{"formula": "In4AlSb5", "sg": "R3m", "xc": "HISS", "computed energy band gap [eV]": 1.01}
{"formula": "NiTe5", "sg": "P2/m", "xc": "SOGGA", "computed energy band gap [eV]": 0.00}
{"formula": "CdHg2ZnTe4", "sg": "P-4m2", "xc": "GW (G₀W₀@HSE06)", "computed energy band gap [eV]": 0.91}
{"formula": "PtMn", "sg": "P4/mmm", "case": "+1.6% uniaxial strain along [001], other dimensions held", "xc": "DFT-HSE06", "computed energy band gap [eV]": 0.00, "observed": "unstrained PtMn (P4/mmm): band gap = 0 eV (metallic, no gap)"}
{"formula": "La3Tl3S3TeSe2", "sg": "Cm", "xc": "DFT-PBEsol", "computed energy band gap [eV]": 1.52}
{"formula": "Ni4Mn3Cu", "sg": "Fmm2", "xc": "DFT-PBEsol", "remark": "doubtful", "computed energy band gap [eV]": 0.00}
{"formula": "HfNCl", "sg": "Pmmn", "xc": "r²SCAN+rVV10", "computed energy band gap [eV]": 2.58, "observed": "HfNCl (β, R-3m): band gap = 3.5 eV (indirect, approximate)"}
{"formula": "FrBe2BO3F2", "sg": "R32", "case": "(0001) in-plane biaxial strain of -1%", "xc": "DFT (LDA)", "computed energy band gap [eV]": 5.21}
{"formula": "Al2S2Se", "sg": "I41md", "xc": "DFT-PBEsol", "computed energy band gap [eV]": 2.71}
{"formula": "PdTeO3", "sg": "P21/m", "case": "(001) in-plane biaxial strain of -0.5%", "xc": "DFT-HSE06", "computed energy band gap [eV]": 1.99}
{"formula": "BeHF", "sg": "I212121", "xc": "DFT-PBEsol", "computed energy band gap [eV]": 6.12}
{"formula": "MgZnO2", "sg": "Pmmn", "xc": "DFT-HSE06", "computed energy band gap [eV]": 4.19, "observed": "MgZnO2 (alloy, P63mc): band gap = 4.5 eV (film)"}
{"formula": "TiW2Ru", "sg": "Immm", "xc": "DFT-PBEsol", "computed energy band gap [eV]": 0.00}
{"formula": "LuAl2N3", "sg": "Imm2", "xc": "DD-PBE0", "computed energy band gap [eV]": 3.59}
{"formula": "ScAl3N4", "sg": "Amm2", "xc": "DFT-HSE06", "computed energy band gap [eV]": 4.13}
{"formula": "CH2ClF", "sg": "P21", "xc": "rVV10", "computed energy band gap [eV]": 5.79}
{"formula": "In5P4Sb", "sg": "I-4m2", "xc": "GW (G₀W₀@r²SCAN)", "computed energy band gap [eV]": 0.71}
{"formula": "Al2PSb", "sg": "P3m1", "case": "(0001) in-plane biaxial strain of +2%", "xc": "mTASK", "computed energy band gap [eV]": 1.74}
{"formula": "Mg2Y6Ga3Si", "sg": "I4mm", "xc": "r²SCAN+SOC", "computed energy band gap [eV]": 0.00}
{"formula": "Pd2AuZn", "sg": "Cmmm", "xc": "HSE12+SOC", "computed energy band gap [eV]": 0.00}
{"formula": "TiMo3B4", "sg": "Pmm2", "case": "same cell size and shape as TiNb3B4", "xc": "r²SCAN+SOC", "computed energy band gap [eV]": 0.00}
{"formula": "Ga2B4N3P3", "sg": "C222", "xc": "DFT-HSE06", "computed energy band gap [eV]": 1.11}
{"formula": "SrAlF6", "sg": "Fm-3m", "xc": "TPSS", "computed energy band gap [eV]": 0.00}
{"formula": "AgAlSnS4", "sg": "I-4", "case": "(001) in-plane biaxial strain of -0.8%", "xc": "DFT (LDA)", "computed energy band gap [eV]": 1.54}
{"formula": "Hf2N2Se", "sg": "P-3m1", "xc": "DFT (LDA)", "computed energy band gap [eV]": 0.48}
{"formula": "LaCu4In2", "sg": "I4/mmm", "case": "on the lattice of LaPd4In2", "xc": "r²SCAN+SOC", "computed energy band gap [eV]": 0.00}
{"formula": "V2MoO8", "sg": "Cmm2", "case": "under uniaxial strain of -2.25% in the [010] direction", "xc": "GW (G₀W₀@HSE06)", "computed energy band gap [eV]": 2.84}
{"formula": "MgPb2Se3", "sg": "P-3m1", "xc": "DFT-PBEsol", "computed energy band gap [eV]": 0.29}
{"formula": "GaSnSe3", "sg": "P-31m", "case": "-0.75% biaxial strain in the (0001) plane", "xc": "HISS", "computed energy band gap [eV]": 0.86}
{"formula": "Ag2Bi2S3Se", "sg": "C2", "xc": "evGW0@r²SCAN", "computed energy band gap [eV]": 1.13}
{"formula": "ZnCdGe2P3As", "sg": "P1", "xc": "DFT-HSE06", "computed energy band gap [eV]": 1.60}
{"formula": "LiScNiSi", "sg": "F-43m", "case": "(001) in-plane biaxial strain of -1.2%", "xc": "DFT-PBEsol", "computed energy band gap [eV]": 0.74}